DFT results

HfTiSi2C4 (P3m1), +1.5% biaxial strain in the (0001) plane by DFT-PBE => volume 12.9 Å3/atom
Cs2CuCl4 (I4/mmm) by DFT-PBEsol (remark: doubtful) => cell parameter along the c axis 16.30 angstrom
YScN2 (Cm) by DFT-PBEsol => unit-cell edge length a 10.95 angstrom, b 3.298 angstrom, cell parameter along the c axis 9.367 angstrom, crystal density 5.270 g/cm3, mean NN distance 2.285 angstrom, angle β between the conventional lattice vectors a and c 115.3 °
ScSbSeTe2, 2D form, +1% biaxial strain in its plane by DFT-r2SCAN => lowest optical-branch frequency at the BZ center (negative for an imaginary mode) 48.12 cm^-1
TaC (P63mc), started as P63mc (form 2) by DFT-PBEsol => crystal density 11.69 g/cm3, mean NN distance 2.063 angstrom, unit-cell edge length a 3.396 angstrom, cell parameter along the c axis 10.98 angstrom, minimum distance from Ta to any other atom 2.054 angstrom [measured: TaC (cubic, Fm-3m): density 14.5 g/cm³ (293 K)]
PbSi2Ge3 (I-4m2), Imm2 order by PW91 (remark: doubtful: it includes the strain energy of another functional's geometry) => total energy with respect to the I-4m2-ordered phase 0.011 meV per atom
Ti2VMoSi8 (C222), +2.25% shear strain between [100] and [001] by DFT-r2SCAN => density of states within about 0.4 eV of the Fermi energy 0.347 states/eV per atom
GeSi5 (Cm), -1.2% biaxial strain in the (001) plane by DFT-r2SCAN => maximum first-shell bond length around germanium 2.433 angstrom, lattice strain perpendicular to the (001) planes 0.623 %
Al2CuSn (C2/m), at 0.5 GPa by DFT-PBE => volume 18.7 Å3/atom
ordered PbTe0.5S0.5 (R-3m), +2% uniaxial strain along [11-20] by DFT-PBEsol => mean ε_trans -0.660 %
TiWO5 (Cc), +0.8% biaxial strain in the (100) plane by DFT-PBE => mh* (harmonic average over directions) 3.314 mₑ, strain energy 0.807 meV per atom, average in-plane stress (σxx + σyy)/2 (tensile > 0) 1.720 GPa
ZrPtS2Se2, 2D form, +0.75% uniaxial strain in its plane, at right angles to a shortest lattice vector by HSE06@PBE (remark: doubtful) => ionization potential (IP) 5.84 eV
Pb3Zn2SeTe4 (C2/m) by mBJ => theoretical Eg (direct) 0.864 eV
FeSi-type RuSi (P213), at 3 GPa by DFT-PBE => unit-cell edge length a 4.714 angstrom, crystal density 8.190 g/cm3, mean NN distance 2.387 angstrom, minimum distance from Ru to its nearest neighbors 2.387 angstrom, maximum first-shell bond length around ruthenium 2.888 angstrom, relative volume change -1.400 % [measured: RuSi (cubic, T^4, P213) at ambient pressure: a = 4.7 Å, density 8.3 g/cm³]
BiSbTe3 (Cm) by revPBE+D3(BJ) (remark: doubtful: it includes the strain energy of another functional's geometry) => E_f -0.19 eV/atom
Mg6CdZnSe8 (Cmmm), -1% biaxial strain in the (100) plane by CHGNet 0.3.0 (machine-learned potential) => volume 20.8 Å3/atom
Bi2S3, 2D form, +6% uniaxial strain along a shortest lattice vector by HSE06@PBE => E_vac − E_CBM 5.53 eV
Ge3N2O3 (Cmc21) by DFT-PBEsol (remark: doubtful) => mh* (harmonic average over directions) 0.963 mₑ
Mo2CoNiP2 (P-62m) by MACE-MPA-0 (machine-learned potential) => volume 11.9 Å3/atom
CsH2PO4 (P21/m) by DFT-PBEsol => volume 14.5 Å3/atom [measured: volume 14.67 Å³/atom (diffraction)]
CuPt-ordered InGaP2 (R3m) by revPBE => conduction-band effective mass 0.10 mₑ [measured: InGaP2 (partially ordered, R3m): electron mass 0.08 m_e (film, from linear shift of interface free-electron to acceptor line in GaAs/InGaP2 heterostructure, magneto-photoluminescence)]
ordered Ta0.5Nb0.5P (Imm2) by PET-MAD-S 1.6+D3(BJ) (machine-learned potential) => bulk modulus B0 173 GPa
1T-HfS2 (P-3m1) by PBE+D3(BJ) => lowest optical-branch frequency at the BZ center (negative for an imaginary mode) 152.0 cm^-1, ⟨ε∞⟩ 9.033, directionally averaged long-wavelength refractive index 3.006 [measured: electronic permittivity 5.3 (CdI2 type, in the basal plane, 298 K, infrared reflectance), refractive index 2.49]
HoCrSi2O7 (Cmme) by PBE+U => E_f -3.16 eV/atom